Computed values

formula; space group; case; expt.; theory; cell volume per atom [Å3/atom]
Cs2AgCrCl6; P-3m1; +1% uniaxial strain along [11-20]; -; LDA; 26
rhombohedral Li2NbPO6; R3; -; -; PBE; 10
rhombohedral Fe3GaO6; R3; -1% (0001) biaxial strain; -; MACE-MPA-0 (machine-learned potential); 10
orthorhombic MnFe3Ni3Co; Pmm2; under 6 GPa pressure; -; PBEsol; 11
monoclinic Sc4O3Se3; P2/m; -; -; SevenNet-0 (machine-learned potential); 19
NiAs-type NiSb; -; under uniaxial strain of +1% in the [0001] direction; unstrained NiSb (P63/mmc): volume = 17.28 Å³/atom (diffraction); r²SCAN; 17
ZnGeN2; P-6m2; -; ZnGeN2 (Pna21): volume = 11.40 Å³/atom (diffraction); vdW-DF-cx; 13
monoclinic ordered SnS0.375Se0.625; C2/m; -; -; r²SCAN; 26
rhombohedral GaAlPAs; R3m; -; -; LDA; 21
orthorhombic EuZnSi; Immm; -1.6% (100) biaxial strain; unstrained EuZnSi (P63/mmc): volume = 23.02 Å³/atom (diffraction); PBEsol; 20
hexagonal ordered AlSe0.5S0.5; P-6m2; -; -; PBE+D3; 23
GeBiSbSe4; I-4m2; at 2 GPa; -; PET-OMAD-S (machine-learned potential); 25
CdZnS2; P3m1; P3m1 order with 12% unlike pairs; -; Stillinger-Weber (force field); 22
alpha-cristobalite SiO2; P43212; under uniaxial strain of +2% in the [110] direction; unstrained SiO2 (P41212): volume = 14.35 Å³/atom (diffraction); Vashishta (force field); 14
hexagonal La2NF2Br; P-6m2; -; -; PET-MAD-S 1.6 (machine-learned potential); 21
tetragonal ordered Mg0.5Cd0.5O; P4/mmm; -; -; PBE; 12